Simulation summary

Calculations on LiBaP [P63/mmc] with evGW0@r2SCAN yield a computed lowest direct band-gap energy E_dir of 1.844 eV. Calculations on TiSiC2 [P3m1] (at 9 GPa) with HSE yield a computed lowest direct band-gap energy E_dir of 1.661 eV. When MgSe (F-43m) is measured, the band gap is 4.0 eV (zincblende). Calculations on zinc-blende MgSe with HSE yield a computed lowest direct band-gap energy E_dir of 3.647 eV. Calculations on monoclinic Zn3CdSSeTe2 [Cm] with r2SCAN0+SOC yield a computed lowest direct band-gap energy E_dir of 2.482 eV. In experiments on In0.25Ga0.75N (alloy, wurtzite, P63mc), the band gap is 2.71 eV (film, spectroscopic ellipsometry). Calculations on tetragonal ordered In0.25Ga0.75N [P-4m2] (uniaxial strain ε = +1.5% along [100]) with vdW-DF-C09 yield a computed lowest direct band-gap energy E_dir of 0.840 eV. Measurements on AgAlS2 (I-42d) find a band gap of 3.13 eV (single crystal, room-temperature gap). With r²SCAN, we obtain for AgAlS2 [P3m1] a computed lowest direct band-gap energy E_dir of 2.397 eV. In the lab, unstrained MoSe2 (2H, P63/mmc) shows a smallest direct gap of 1.69 eV (single crystal, 77 K, A exciton series limit, E perpendicular to c, exciton absorption series). Calculations on 3R-MoSe2 [R3m] (-3% uniaxial strain along [11-20], other dimensions held) with M11 yield a computed lowest direct band-gap energy E_dir of 6.308 eV. Calculations on trigonal SrZrTeO6 [P312] with evGW0@r2SCAN yield a computed lowest direct band-gap energy E_dir of 5.540 eV. Calculations on LaAlTe2 [Pm] with evGW@r2SCAN yield a computed lowest direct band-gap energy E_dir of 1.016 eV. With GGA-PBEsol, we obtain for monoclinic Sc4TiO8 [C2/m] a computed lowest direct band-gap energy E_dir of 3.012 eV. With GGA-PBEsol, we obtain for double perovskite MgLa2GeO6 (uniaxial strain ε = +1% along [11-20]) (remark: doubtful: the cells may differ in a second way, such as a distortion that only some of them made, so their differences needn't come from the stated change) a computed lowest direct band-gap energy E_dir of 4.051 eV. In experiments on NaSbTe2 (alloy, Fm-3m), the band gap is 0.47 eV. With r2SCANh, we obtain for NaSbTe2 [R-3m] a computed lowest direct band-gap energy E_dir of 1.649 eV. Calculations on tetragonal ordered Sn0.5Ge0.25Si0.25 [P-4m2] ((001) plane strained biaxially by -1.5%, remaining dimensions unchanged) with r²SCAN yield a computed lowest direct band-gap energy E_dir of 0.462 eV. With HSE, we obtain for tetragonal Ga4CO4 [I-4] (uniaxial strain ε = +0.5% along [110]) a computed lowest direct band-gap energy E_dir of 3.510 eV. Calculations on rhombohedral FrRb2Ag3As2 [R-3m] with HSE yield a computed lowest direct band-gap energy E_dir of 1.967 eV. Calculations on monoclinic Mg2Cd2STe3 [Cm] (P = 0.5 GPa) with HSEsol yield a computed lowest direct band-gap energy E_dir of 2.076 eV. With HSE, we obtain for In4P3Bi [P-43m] a computed lowest direct band-gap energy E_dir of 0.231 eV. With HSE, we obtain for RbAgBr2 [P4/nmm] (on the lattice of CsAgBr2) a computed lowest direct band-gap energy E_dir of 3.421 eV. Calculations on tetragonal BaO2 [I4/mmm] (uniaxially strained by -3% along [100], zero transverse strain) with DD-r2SCANH yield a computed lowest direct band-gap energy E_dir of 5.169 eV. With rVV10, we obtain for orthorhombic PNO2F6 [Cmmm] (P = 0.5 GPa) a computed lowest direct band-gap energy E_dir of 3.046 eV. As measured, unstrained InP (zincblende, F-43m) has a band gap of 1.34 eV (300 K, direct). With HSE, we obtain for zinc-blende InP [F-43m] (+2.4% shear strain between [110] and [001]) a computed lowest direct band-gap energy E_dir of 1.307 eV. Calculations on tetragonal ScGaAl2N4 [P-42m] with r²SCAN yield a computed lowest direct band-gap energy E_dir of 3.897 eV. In the lab, LiInS2 (Pna21) shows a band gap of 3.59 eV (298 K). Calculations on tetragonal LiInS2 [P-4m2] with HSEsol yield a computed lowest direct band-gap energy E_dir of 2.937 eV and a mh* (harmonic average over directions) of 0.595 m_e. With LDA, we obtain for tetragonal SrZrO2Te [P4mm] a computed lowest direct band-gap energy E_dir of 1.699 eV. Calculations on Cu2ZnSiS2Te2 [C2] (+1.5% biaxial strain in the (001) plane) with vdW-DF-cx yield a computed lowest direct band-gap energy E_dir of 0.728 eV. Experimentally, GaP0.6As0.4 (alloy, F-43m) has a smallest direct gap of 2.16 eV (polycrystal, 1e+17 carriers per cm³, 300 K, electroreflectance). Calculations on monoclinic ordered GaP0.6As0.4 [C2] with r²SCAN yield a computed lowest direct band-gap energy E_dir of 1.782 eV. With HSE, we obtain for MgZrO3 [R-3c] a computed lowest direct band-gap energy E_dir of 5.743 eV. Calculations on monoclinic CsPdBr3 [C2/m] ((100) plane strained biaxially by +4.5%, remaining dimensions unchanged) with HSE yield a computed lowest direct band-gap energy E_dir of 2.653 eV. Calculations on Ra3SrTe4 [Cmmm] with DD-RSH-CAM yield a computed lowest direct band-gap energy E_dir of 2.995 eV. In the lab, BP (F-43m) shows a smallest direct gap of 4.25 eV (film, photo- and electroreflectance). With r²SCAN, we obtain for c-BP (under +3% shear between [001] and [110]) a computed lowest direct band-gap energy E_dir of 3.239 eV. With DD-r2SCANH, we obtain for orthorhombic ordered Sn0.5Si0.5O2 [Cmmm] (ε_biax = -3% in the (001) plane) a computed lowest direct band-gap energy E_dir of 6.001 eV. Calculations on YAgTe2 [P212121] with DD-r2SCANH yield a computed lowest direct band-gap energy E_dir of 1.465 eV.